First-principles data

r²SCAN gives cubic CmTc₂O₈ [Fm3̄m] a μ_Cm of 6.46 Bohr magnetons and a magnetic moment at the Tc site of -0.12 Bohr magnetons.

r²SCAN predicts that rhombohedral Yb₆RuO₁₂ [R3̄] has a magnetic moment at the Yb site of 0.98 Bohr magnetons and a magnetic moment at the Ru site of 1.66 Bohr magnetons.

r²SCAN gives FeNiRh2 [P4/mmm] a magnetic moment at the Fe site of 3.31 Bohr magnetons, a magnetic moment at the Ni site of 0.84 Bohr magnetons and a magnetic moment at the Rh site of 0.75 Bohr magnetons.

r²SCAN gives Zr2PtAuAl2 [P-6m2] a magnetic moment at the Zr site of 0.32 Bohr magnetons, a magnetic moment at the Pt site of 0.08 Bohr magnetons and a magnetic moment at the Au site of 0.04 Bohr magnetons.

r2SCAN+rVV10 predicts that orthorhombic Na₅CeS₄ [Immm] has a magnetic moment at the Ce site of 1.00 Bohr magnetons.

r²SCAN gives hexagonal CeAuGe [P6₃/mmc] a magnetic moment at the Ce site of 1.01 Bohr magnetons. In the lab, CeAuGe (P63mc) shows an ordered moment of 1.05 μB (for Ce, 1.5 K, neutron powder diffraction).

r²SCAN predicts that orthorhombic nickel hydrogencyanamide [Pnnm] has a magnetic moment at the Ni site of 1.60 Bohr magnetons.

r2SCAN+U predicts that orthorhombic Cr₂VO₆ [Pbcn] has a magnetic moment at the V site of 0.31 Bohr magnetons.

r²SCAN gives K4Pa3UO12 [Im-3m] a magnetic moment at the U site of 0.91 Bohr magnetons.

r²SCAN predicts that tetragonal Ni₁₄GaAs [P4/mmm] has a magnetic moment at the Ga site of -0.03 Bohr magnetons.

r²SCAN gives tetragonal NpFeRh₂ [P4/mmm] a magnetic moment at the Np site of -3.08 Bohr magnetons, a magnetic moment at the Fe site of 3.14 Bohr magnetons and a magnetic moment at the Rh site of 0.45 Bohr magnetons.

r²SCAN predicts that trigonal Ti₃MnC₂As₂ [P3m1] has a magnetic moment at the Mn site of 2.33 Bohr magnetons.